Calculations on a (100)-oriented B1 BaO surface with the study of adsorption in HSE06+D4 (starting from r2SCAN's structures) yield an adsorption energy of F by HSE06+D4 of 0.58 eV.
Calculations on Ta$_{10}$NbPd intermetallic (space group No. 123) with DFT (r2SCAN) yield a density of 15.71 g/cm³, an energy above competing phases of 13 meV/atom, a cohesive energy of 7.57 eV/atom and a states at Fermi level of 0.95 per eV per atom.
Calculations on Ni5B2 (space group C2/c) with DFT (r2SCAN) yield a volume of 9.1 Å³ per atom.
Calculations on H at an interstitial site (H$_\text{i}$) in PdSiSe (space group No. 29) with the study of a defect (r2SCAN+rVV10, against HSE06's band edges) yield a defect's formation energy in mid-gap, under the growth that favours it of 1.07 eV.
With hybrid DFT (HSE06), we obtain for Sc$_{4}$Zr$_{3}$O$_{12}$ (scandium zirconium oxide) (space group No. 146) a calculated least direct gap of 5.64 eV, a density of 4.41 g/cm³ and an energy above competing phases of 115 meV/atom.
With DFT (r2SCAN), we obtain for HfNiPd$_{2}$ intermetallic (space group No. 194) a shear modulus of 86 GPa and a Young's modulus of 225 GPa.
With DFT (r2SCAN), we obtain for Mg$_{2}$HfTi$_{2}$CN$_{4}$ (space group No. 160) a volume of 10.4 Å³ per atom.
With DFT-LDA, we obtain for D019 YAl$_{3}$ a magnetic moment of 0.00 μB per atom.
Calculations on TaCu7P4 (space group P-43m) with hybrid DFT (HSE06) yield a calculated band gap of 0.72 eV.
With DFT (r2SCAN), we obtain for the (0001) surface of Fe$_{4}$CoGa$_{2}$ intermetallic (space group No. 166) a work function of 4.42 eV.
With r2SCAN+rVV10, we obtain for Li$_{2}$PdBr$_{4}$ (lithium palladium bromide) (space group No. 64) a formation energy of -1.15 eV per atom.
Calculations on Zn$_{3}$AlAsSe$_{3}$ (space group No. 20) with G0W0 with spin-orbit coupling yield a calculated band gap of 2.62 eV.
With DFT (r2SCAN), we obtain for the (001) surface of La5Ge3 (space group C2/m) a surface energy of 0.82 J/m².
With DFT (r2SCAN), we obtain for Na$_{3}$InV$_{2}$O$_{8}$ (sodium indium vanadium oxide) (space group No. 58) a bulk modulus of 80 GPa.
Calculations on GaGeSe (space group No. 166) with r2SCAN+rVV10 yield a volume of 24.1 Å³ per atom.
With DFT (r2SCAN), we obtain for RhSn4 (space group P3121) a formation energy of -0.22 eV per atom.
With r2SCAN+rVV10, we obtain for BaYAgTe$_{3}$ (barium yttrium silver telluride) (space group No. 63) a bulk modulus of 40 GPa.
Calculations on Rh$_{2}$HfIn intermetallic (space group No. 139) with DFT (r2SCAN) yield a magnetic moment of 0.00 μB per atom.
Calculations on CaBe$_{2}$N$_{2}$ (calcium beryllium nitride) (space group No. 140) with hybrid DFT (HSE06) yield a calculated band gap of 2.49 eV.
Calculations on BiCu$_{2}$O$_{3}$ (bismuth copper oxide) (space group No. 11) with r2SCAN+U+rVV10 yield a shear modulus of 20 GPa and a Young's modulus of 55 GPa.
Calculations on hexagonal HfB$_{2}$ with DFT (r2SCAN) yield a bulk modulus of 257 GPa. In experiments on it, the bulk modulus is 282 GPa (powder, radial X-ray diffraction under pressure).
Calculations on a neutral Mg vacancy (V$_\text{Mg}$) in MgHfSi$_{2}$Te$_{6}$ (space group No. 146) (Mg-rich growth conditions) with DFT (r2SCAN) yield a formation energy of 3.65 eV.
With r2SCAN+rVV10, we obtain for the (110) surface of ZnIn2GeP4 (space group I-42m) a surface energy of 0.91 J/m².
Calculations on CdZn$_{2}$F$_{6}$ (cadmium zinc fluoride) (space group No. 136) with DFT (r2SCAN) yield a volume of 12.7 Å³ per atom.
With the study of a defect (r2SCAN, against HSE06's band edges), we obtain for Ag at an interstitial site (Ag$_\text{i}$) in Ca$_{2}$HfSiO$_{6}$ (space group No. 14) a defect's formation energy in mid-gap, under the growth that favours it of 7.01 eV and a mid-gap cost of interstitial Ag from its element of 7.01 eV.
Calculations on TlSmS$_{2}$ (thallium samarium sulfide) (space group No. 166) with hybrid DFT (HSE06) (remark: 4f levels left out) yield a calculated least direct gap of 3.08 eV and a calculated band gap with spin-orbit coupling of 2.18 eV.
With DFT (r2SCAN), we obtain for the (103) surface of Ac$_{3}$BeN$_{3}$ (actinium beryllium nitride) (space group No. 123) (remark: perhaps lowered by a distortion) a surface energy of 0.83 J/m².
With hybrid DFT (HSE06), we obtain for CsRbInGaO4 (space group I-4) a calculated least direct gap of 3.98 eV, a calculated band gap with spin-orbit coupling of 3.90 eV, a density of 5.14 g/cm³ and an energy above competing phases of 18 meV/atom.
Calculations on La$_{2}$Cu$_{2}$Ge$_{3}$ (lanthanum copper germanide) (space group No. 63) with DFT (r2SCAN) yield a magnetic moment of 0.00 μB per atom.
Calculations on Te on the I site (Te$_\text{I}$) in RbMg$_{2}$AsI$_{2}$ (space group No. 115) with r2SCAN+rVV10, against HSE06's band edges yield a defect's acceptor level, above the valence-band top of 0.68 eV and a defect's deepest level, from the nearer band edge of 0.68 eV.
Calculations on a neutral Y vacancy (V$_\text{Y}$) in NaY$_{7}$Ag$_{2}$Si$_{6}$As$_{4}$ (space group No. 8) (Y-rich growth conditions) with DFT (r2SCAN) yield a formation energy of 4.49 eV.
With r2SCAN+rVV10, we obtain for YBiO (space group P4/nmm) a density of 8.15 g/cm³, an energy above competing phases of 108 meV/atom, a cohesive energy of 5.63 eV/atom and a states at Fermi level of 0.16 per eV per atom.